Computed values

In experiments on SnO (P4/nmm), the ionisation energy is 4.65 eV (film, p-type, measured in air, photoelectron spectroscopy in air). rVV10 gives a sheet of stannous oxide (SnO) [#62] (2 ML) an ionization energy of 5.31 eV.
SCAN gives a neutral S vacancy (site 2 of 2) in β-NaFeO2-type lithium gallium sulfide (32-atom supercell, elemental reference states) (remark: doubtful: it includes the strain energy of another functional's geometry) a formation energy of 3.07 eV.
rSCAN predicts that a neutral In vacancy in zinc-blende indium(III) antimonide (32-atom supercell, In-rich conditions) (remark: doubtful: it includes the strain energy of another functional's geometry) has a formation energy of 2.93 eV.
r2SCAN meta-GGA gives a (100) slab of Cu5Ni [#12] (11.4 Å thick film) a density of states within about 0.2 eV of the Fermi level of 0.422 states/eV per atom.
Measurements on the (001) surface of Ag (Fm-3m) find a work function of 4.64 eV (fcc, single crystal, (001) face). GGA-PBEsol gives a (001) slab of fcc elemental silver (8.2 Å thick film) a work function of 4.35 eV.
HSE03 predicts that a sheet of GeSb2S2Te2 [#160] (1L) has a calculated smallest direct gap of 1.259 eV.
MACE-MPA-0+D3(BJ) (machine-learned potential) predicts that In4GaSb5 [Cm] has a volume of 33.4 Å³/atom.
Experiment gives SnSSe (alloy, P-3m1) a band gap of 1.59 eV (nanostructure, diffuse reflectance). DFT-LDA predicts that SnSSe [P-3m1] has a calculated band gap of 0.58 eV.
PBE0@PBE predicts that a P dopant on a Sb site in ordered AlSb0.25As0.75 [#215] (site fraction 1/4) has a calculated widest gap near the Fermi level of 2.190 eV and a calculated gap between filled and empty levels of 2.190 eV.
SevenNet-0 (machine-learned potential) gives Al3In5O12 [P1] a shear modulus (Hill average) of 67.42 GPa, a Young's modulus (Hill average) of 177.0 GPa, a highest zone-centre vibration of the computed cell of 642.5 cm⁻¹, an energy of mixing from In2O3 and Al2O3 in the Pbcn structure of 40.96 meV/atom, a Poisson's ratio (Hill average) of 0.313 and a longitudinal speed of sound in a polycrystal of 6.207 km/s.
PET-OMat-S (machine-learned potential) gives a (010) slab of Co2MoTiSi2 [#26] (20.6 Å thick film) a surface energy of 2.66 J/m2.
r2SCAN+SOC predicts that LaBi2Pb [P4/mmm] (remark: doubtful: it includes the strain energy of another functional's geometry) has an energy of mixing from LaPb3 and LaBi3 in the Pm-3m structure of -17.25 meV/atom.
optB86b-vdW predicts that ordered NaTa0.5Nb0.5O3 [#83] (remark: doubtful) has a hole mass (harmonic mean over directions) of 1.706 m_e.
Experimentally, bulk BAs (cubic (zinc blende), F-43m) has a band gap of 1.82 eV (single crystal, 300 K, UV-visible absorption). HSE06@PBE predicts that a sheet of boron arsenide (BAs) [#187] (4 ML) has a calculated band gap of 1.01 eV.
WC gives the (010) surface of CaSb2 [P21/m] (4.3 Å film) (remark: doubtful) a density of states within about 0.2 eV of the Fermi level of 0.862 states/eV per atom.
GGA-PBEsol gives a Ga dopant on a Si site in wurtzite silicon carbide (Ga doping level: 12.5%) (remark: doubtful) a mean distance from the doped site to its 4 nearest neighbours of 2.014 Å and a change in volume per atom of 2.767 %.
Experimentally, bulk KSbS2 (C2/c) has a band gap of 1.67 eV (polycrystal, 300 K, database entry flagged as not calculated). PBE0@PBE predicts that a (001) slab of KSbS2 [#15] (8.8 Å thick film) has a calculated band gap of 2.82 eV.
GGA-PBE gives ordered InSb0.75As0.25 [#215] a bulk modulus of 39 GPa.
r2SCAN meta-GGA predicts that a Br dopant on a S site (next to 3 V) in VScS2Se2 [#156] (site fraction 1/8) has a density of states within about 0.4 eV of the Fermi level of 0.361 states/eV per atom, a spin polarisation near the Fermi level of 8.23 %, a net spin moment of the cell of 4.368 μB and a largest spin moment on one atom of 1.123 μB.
r2SCAN meta-GGA predicts that a (111) film of iron (Fe) (roughly 7 Å in thickness, outermost Fe sites occupied by Ru) (remark: doubtful) has a work function of 4.09 eV.
GGA-PBE gives a Sn dopant on an As site in ordered InP0.5As0.5 [#160] (site fraction 1/7) a calculated gap between filled and empty levels of 0.000 eV.
GGA-PBE gives ordered GaSb0.75As0.25 [#215] a density of states within about 0.4 eV of the Fermi level of 0.045 states/eV per atom, a shear modulus (Hill average) of 30.98 GPa, a Young's modulus (Hill average) of 76.56 GPa, an energy of mixing from GaSb and GaAs in the F-43m structure of 21.00 meV/atom, a Poisson's ratio (Hill average) of 0.235 and a Vickers hardness (empirical estimate) of 4.678 GPa.
GGA-PBE gives ordered AlP0.8As0.2 [#160] an elastic constant C13 of 40.09 GPa, an elastic constant C33 of 158.1 GPa, an elastic constant C44 of 40.23 GPa, a Poisson's ratio (Hill average) of 0.259, a Vickers hardness (empirical estimate) of 6.887 GPa and a longitudinal speed of sound in a polycrystal of 7.354 km/s.
GGA-PBEsol gives the (11-20) surface of Li3InGa [R3m] (4.6 Å film) a work function of 3.53 eV.
GGA-PBE predicts that a (100) slab of Pb2TiBeCa [#129] (4.5 Å thick film) has a net magnetic moment of 0.30 μB/atom.
GGA-PBEsol gives an Al dopant on a Co site in NiPtCoFe [#47] (site fraction 1/8) (remark: doubtful) a net spin moment of the cell of 42.06 μB.
r2SCAN meta-GGA gives a Nb dopant on a Zr site in Ga4Ti2Zr [#139] (site fraction 1/4) a density of states within about 0.4 eV of the Fermi level of 0.584 states/eV per atom.
GGA-PBEsol predicts that a (001) slab of BiRbO2 [#15] (10.1 Å thick film) (remark: doubtful: it includes the strain energy of another functional's geometry) has a surface energy of 0.37 J/m2.
r2SCAN0 gives Hg2AuAgTe2I2 [#26] a calculated band gap of 2.22 eV.
GGA-PBE gives a (010) slab of WNb2CN2 [#38] (4.4 Å thick film) a density of states within about 0.2 eV of the Fermi level of 0.875 states/eV per atom.
DFT-LDA predicts that a (010) film of InScYN3 (thickness ≈ 7 Å, indices referred to the ordered cell) has an electron affinity of 3.23 eV.
As measured, MgO (Fm-3m) has an ionisation energy of 9.1 eV (UPS). GGA-PBEsol predicts that a (110) slab of magnesia (MgO) [#225] (4.5 Å thick film) has an ionization energy of 4.56 eV.